Calculated properties

At the PET-OMat-S (machine-learned potential) level, ScVC2 [R-3m] shows a C44 of 173.2 GPa, a Poisson's ratio ν_H in the Hill approximation of 0.219, an aggregate compressional wave velocity V_P of 9.490 km/s, a shear sound speed (polycrystalline) of 5.691 km/s and a Debye temperature Θ_D from the average sound velocity of 854.5 K. According to SevenNet-l3i5 (machine-learned potential), PbSiC2 [R3m, No. 160] (on the lattice of SnSiC2) has a C44 of 61.60 GPa. At the PET-OMat-S (machine-learned potential) level, CsKAgGaCl6 [P42/mmc, No. 131] shows a C44 of 8.59 GPa, a Poisson's ratio ν_H in the Hill approximation of 0.316, an aggregate compressional wave velocity V_P of 3.214 km/s, a shear sound speed (polycrystalline) of 1.668 km/s and a Debye temperature Θ_D from the average sound velocity of 182.7 K. According to PET-OMAD-S (machine-learned potential), In4AlP5 (indium aluminum phosphide) [R3m, No. 160] has a C44 of 28.59 GPa. According to PBEsol, PbZnS2 (lead zinc sulfide) [R-3m, No. 166] has a C44 of 31.43 GPa, a Poisson's ratio ν_H in the Hill approximation of 0.359, an aggregate compressional wave velocity V_P of 3.967 km/s, a shear sound speed (polycrystalline) of 1.859 km/s and a Debye temperature Θ_D from the average sound velocity of 228.2 K. According to PET-OMat-S (machine-learned potential), CdHg6Se3Te4 [R3m, No. 160] has a C44 of 12.25 GPa, a Poisson's ratio ν_H in the Hill approximation of 0.328, an aggregate compressional wave velocity V_P of 2.750 km/s, a shear sound speed (polycrystalline) of 1.392 km/s and a Debye temperature Θ_D from the average sound velocity of 143.1 K. At the GFN1-xTB (tight binding) level, SnCSi14 [P-42m, No. 111] shows a C44 of 57.92 GPa, a Poisson's ratio ν_H in the Hill approximation of 0.286, an estimated Vickers hardness (empirical correlation) of 7.095 GPa, an aggregate compressional wave velocity V_P of 7.743 km/s, a shear sound speed (polycrystalline) of 4.237 km/s and a Debye temperature Θ_D from the average sound velocity of 511.7 K. According to LDA, wurtzite InAs [P63mc, No. 186] (remark: doubtful) has a C44 of 21.80 GPa, a Poisson's ratio ν_H in the Hill approximation of 0.317, an estimated Vickers hardness (empirical correlation) of 3.840 GPa, an aggregate compressional wave velocity V_P of 4.062 km/s, a shear sound speed (polycrystalline) of 2.102 km/s and a Debye temperature Θ_D from the average sound velocity of 232.5 K. In experiments on InAs (F-43m), the Poisson's ratio is 0.282 (isotropic average of measured elastic constants), the Knoop hardness is 3.8 GPa, the longitudinal speed of sound is 4.35 km/s and the transverse speed of sound is 2.35 km/s. In experiments on InAs (zincblende, F-43m), the Debye temperature is 250.9 K (0 K, calorimetric). According to Stillinger-Weber (force field), 6H-ZnS (started as P63mc (form 1)) has a C44 of 20.59 GPa. At the SevenNet-l3i5 (machine-learned potential) level, ScGa2AlO6 [R3] (on the lattice of ScIn2AlO6) shows a C44 of 51.81 GPa, a Poisson's ratio ν_H in the Hill approximation of 0.361, an aggregate compressional wave velocity V_P of 6.044 km/s, a shear sound speed (polycrystalline) of 2.817 km/s and a Debye temperature Θ_D from the average sound velocity of 416.2 K. According to PET-OMat-S (machine-learned potential), the Co-Al compound CoAl5 [R-3c, No. 167] has a C44 of 15.31 GPa. According to PET-OMat-S (machine-learned potential), the Co-Cu compound CoCu [P4/nmm, No. 129] has a C44 of 101.9 GPa, a Poisson's ratio ν_H in the Hill approximation of 0.315, an aggregate compressional wave velocity V_P of 5.315 km/s, a shear sound speed (polycrystalline) of 2.761 km/s and a Debye temperature Θ_D from the average sound velocity of 409.5 K. At the Stillinger-Weber (force field) level, Hg2Zn2S3Se [P3m1, No. 156] shows a C44 of 21.76 GPa, a Poisson's ratio ν_H in the Hill approximation of 0.355, an aggregate compressional wave velocity V_P of 4.189 km/s, a shear sound speed (polycrystalline) of 1.987 km/s and a Debye temperature Θ_D from the average sound velocity of 234.4 K. According to SevenNet-0 (machine-learned potential), PbAl2ZrO6 [P4/mmm] has a C44 of 103.1 GPa, a Poisson's ratio ν_H in the Hill approximation of 0.290, an aggregate compressional wave velocity V_P of 6.812 km/s, a shear sound speed (polycrystalline) of 3.705 km/s and a Debye temperature Θ_D from the average sound velocity of 561.4 K. At the PET-OMat-S (machine-learned potential) level, the Co-Ni-Cu compound CoNiCu2 [P3m1, No. 156] shows a C44 of 50.90 GPa, a Poisson's ratio ν_H in the Hill approximation of 0.328, an aggregate compressional wave velocity V_P of 5.321 km/s, a shear sound speed (polycrystalline) of 2.695 km/s and a Debye temperature Θ_D from the average sound velocity of 400.7 K. At the PET-OMat-S+D3(BJ) (machine-learned potential) level, LiAgGa2S4 (lithium silver gallium sulfide) [I-42m, No. 121] shows a C44 of 25.52 GPa, a Poisson's ratio ν_H in the Hill approximation of 0.333, an aggregate compressional wave velocity V_P of 4.783 km/s, a shear sound speed (polycrystalline) of 2.394 km/s and a Debye temperature Θ_D from the average sound velocity of 293.7 K.